DFT results

DFT (PBEsol) predicts that AlVTa₂N₂ in P4/nmm has a density of states within about 0.4 eV of the Fermi energy of 0.417 states/eV per atom, a Hill shear modulus of 126.0 GPa, a VRH-averaged elastic modulus E of 319.3 GPa, a c11 of 418.9 GPa, a c12 of 236.5 GPa and a c13 of 144.2 GPa.
DFT (r2SCAN) predicts that Hf3NbC4 in P4/mmm has an electrical resistivity at 300 K of 20.9 micro-ohm cm.
DFT (PBEsol) gives Na₃IF₂ in P-3m1 (remark: without LO-TO splitting) a highest-frequency Γ mode without LO–TO splitting of 282 cm-1.
PBEsol+SOC gives Co8Sn in I4/mmm a density of states within about 0.2 eV of the Fermi energy of 1.081 states/eV per atom, a highest spin magnetic moment among all atomic sites of 1.487 μB and a magnitude of the largest atomic orbital magnetic moment of 0.077 μB.
PET-OMat-S (machine-learned potential) gives Sc2PtAg in P4/mmm a Hill shear modulus of 35.20 GPa, a VRH-averaged elastic modulus E of 94.27 GPa, a c11 of 134.8 GPa, a c12 of 83.52 GPa, a c13 of 78.64 GPa and a c33 of 128.0 GPa.
DFT (PBEsol) gives MoCuFeAl in P4mm a volume of 12.5 Å^3/atom.
hybrid DFT (HSE06) predicts that KHS in P21/m has a calculated E_gap of 4.41 eV.
DFT (PBEsol) predicts that Nb2VAu9 in P-3m1 has a density of states within about 0.4 eV of the Fermi energy of 1.193 states/eV per atom, a spin polarisation near the Fermi level of 15.28 %, a maximum zone-centre phonon frequency ω_max of the modelled cell of 172.4 cm-1 and a highest spin magnetic moment among all atomic sites of 2.705 μB.
DFT (r2SCAN) gives MgZn4Se2Te3 in R3m (remark: without LO-TO splitting) a highest-frequency Γ mode without LO–TO splitting of 279 cm-1.
DFT (PBEsol) gives Al₅PAsSb₃ in Imm2 a volume of 25.9 Å^3/atom.
hybrid DFT (HSE06) predicts that RbMg2BO3Br2 in R32 has a calculated Eg^dir of 5.756 eV.
SCAN gives C40 VSi₂ (ε_biax = +2% in the (11-20) plane, all other strains zero) a density of states within about 0.2 eV of the Fermi energy of 0.564 states/eV per atom, an E_strained − E_unstrained of 15.65 meV per atom and a mean in-plane stress σ∥ (positive = tensile) of 9.390 GPa.
DFT (PBEsol) gives CrV in Pm-3m a c44 of 33.49 GPa and a VRH Poisson's ratio of 0.387.
hybrid DFT (HSE06) gives Ga₂V₂Y in I4/mmm a volume of 17.4 Å^3/atom.
DFT-LDA predicts that Ir₃V₂ in Immm (at a pressure of 12 GPa) has a volume of 13.0 Å^3/atom.
hybrid DFT (HSE06) predicts that HfMoSn in I4/mmm (on the lattice of HfNbSn) (remark: without LO-TO splitting) has a highest-frequency Γ mode without LO–TO splitting of 220 cm-1.
BEEF-vdW gives SrCO₃ in R3m (-1% axial strain in the [1-100] direction) a min. optical phonon freq. at Γ (imag. as negative) of 65.18 cm-1.
hybrid DFT (HSE06) gives YSi₂Ge₂ in P-3m1 a calculated E_gap of 0.00 eV.
WC gives ScBe₅ in P6/mmm a density of states within about 0.2 eV of the Fermi energy of 0.279 states/eV per atom.
PET-OMAD-S (machine-learned potential) gives Ga₃BAsBi₃ in Cm a compression modulus of 52 GPa.
mBJ predicts that PbCa₃S₄ in P4/mmm (at a pressure of 4 GPa) has a calculated E_gap of 1.63 eV.
hybrid DFT (HSE06) gives NiPd in Pm-3m (remark: without LO-TO splitting) a highest-frequency Γ mode without LO–TO splitting of 231 cm-1.
optB88-vdW predicts that KAuO2 in Cmcm (-1.5% biaxial strain in the (001) plane) has a volume of 18.6 Å^3/atom. Experiment gives unstrained KAuO2 (Pmmm) a volume of 15.75 Å³/atom (diffraction).
DFT (PBEsol) gives Al₂Ga₂InN₅ in Cm a min. optical phonon freq. at Γ (imag. as negative) of 106.7 cm-1, an ε∞ (isotropic average) of 5.781 and a static refractive index n(0) averaged over directions of 2.404.